DFT results

nitinol (space group P4/nmm, tetragonal), (001) in-plane biaxial strain of +3% / LDA / volume: 13.1 Å³/atom; vs experiment: unstrained TiNi (P21/m): volume = 13.68 Å³/atom (diffraction)